W3S8O (Cmmm) / MACE-MPA-0 (machine-learned potential) / average volume per atom: 26 Å³/atom
Ti₃GaAl₂ intermetallic (Cmmm, #65) / LDA / average volume per atom: 15 Å³/atom
gold antimonide (AuSb) (I4/mmm, #139) / PET-MAD-S 1.6 (machine-learned potential) / average volume per atom: 23 Å³/atom
Rb₃AuSeS (R3c, #161) / r²SCAN / average volume per atom: 37 Å³/atom
tin germanide (SnGe₂) (I4₁/amd, #141) / PET-MAD-S 1.6 (machine-learned potential) / average volume per atom: 27 Å³/atom
HfRe intermetallic (Pm3̄m, #221) / r2SCAN+SOC / average volume per atom: 17 Å³/atom
Pt3Cd2Cu (P-3m1) / HSEsol / average volume per atom: 15 Å³/atom
wolframite-type MgMoO4 (P2/c), -3.6% biaxial strain in the (001) plane / PBEsol / average volume per atom: 10 Å³/atom [measured: unstrained MgMoO4 (C2/m): volume 13.23 Å³/atom (293 K, diffraction)]
BaMgAg₂Zn intermetallic (Imm2, #44) / HISS / average volume per atom: 26 Å³/atom
rhombohedral BaTiO3 (R3m), +0.5% uniaxial strain along [11-20] / PBEsol / average volume per atom: 13 Å³/atom [measured: unstrained BaTiO3 (R3m): volume 12.83 Å³/atom (diffraction)]
AlZr3Ti2 (P4/mmm) / PBEsol / average volume per atom: 19 Å³/atom
ordered TiPtGe₀.₇₅Si₀.₂₅ (Amm2, #38) / r²SCAN / average volume per atom: 17 Å³/atom
Ti4WV3C4 (R3m) / r2SCAN+SOC / average volume per atom: 12 Å³/atom
tantalum telluride (Ta₃Te) (Pm3̄n, #223) / PBEsol / average volume per atom: 18 Å³/atom
monteponite (CdO) / PBEsol / average volume per atom: 13 Å³/atom [measured: volume 12.94 Å³/atom (diffraction)]
Ba2SrAs2 (P-3m1), -1.5% biaxial strain in the (0001) plane / PET-OMAD-S (machine-learned potential) / average volume per atom: 34 Å³/atom
rubidium silver aluminum bromide (Rb₂AgAlBr₆) (Fm3̄m, #225) / PBEsol+D3(BJ) / average volume per atom: 29 Å³/atom
Ba2GeO4 (I4/mmm) / rigid-ion Morse (force field) / average volume per atom: 15 Å³/atom
Sr₃BPO₃ (P6₃/mmc, #194) / r²SCAN / average volume per atom: 19 Å³/atom [measured: volume 19.02 Å³/atom (diffraction)]
NbSn₂S₂Se₄ (P3m1, #156) / rVV10 / average volume per atom: 25 Å³/atom
CsCl-type MgLa / PET-OMAD-S (machine-learned potential) / average volume per atom: 30 Å³/atom [measured: volume 31.05 Å³/atom (diffraction)]
sodium lithium zinc oxide (NaLiZnO₂) (P3m1, #156) / r²SCAN / average volume per atom: 11 Å³/atom
MoSbAs (C2/m, #12) / HSE06 / average volume per atom: 19 Å³/atom
Ir₂Pt intermetallic (Immm, #71) / PBEsol / average volume per atom: 14 Å³/atom
Ta₄Co₃ intermetallic (P6/mmm, #191) / PBEsol / average volume per atom: 14 Å³/atom
WNi₂ intermetallic (Immm, #71), +1% biaxial strain in the (001) plane / PBEsol / average volume per atom: 12 Å³/atom
ordered Sn₀.₂₅Ge₀.₇₅ (Cm, #8) / r²SCAN / average volume per atom: 26 Å³/atom
cobalt nickel boride (CoNiB₂) (Amm2, #38), at 8 GPa / PET-OMat-S (machine-learned potential) / average volume per atom: 8 Å³/atom
gold copper vanadium telluride (Au₂CuVTe₄) (P4̄2m, #111) / HISS / average volume per atom: 30 Å³/atom
AuAgIn₃Sn intermetallic (Pmm2, #25), at 1.5 GPa / PET-MAD-S 1.6 (machine-learned potential) / average volume per atom: 24 Å³/atom
ordered PtSi₀.₅Ge₀.₅ (Pmc2₁, #26) / HSE06 / average volume per atom: 16 Å³/atom
ScAlCO (P6₃mc, #186) / r²SCAN / average volume per atom: 12 Å³/atom [measured: ScAlCO (R-3m): volume 11.55 Å³/atom (293 K, diffraction)]